[HSE06@PBE] monoclinic HfGeSiN4 in Pm: calculated direct band gap = 3.348 eV
[r²SCAN] hexagonal MgFBr in P63/mmc, -1.2% uniaxial deformation along [1-100]: calculated direct band gap = 4.652 eV
[DFT-LDA] Al4Te2SeS in P3m1: calculated direct band gap = 1.153 eV
[HSEsol] Ga5P2As3 in R3m: calculated direct band gap = 1.714 eV; vs lab value: GaAs0.6P0.4 (alloy, F-43m): band gap = 1.91 eV (300 K)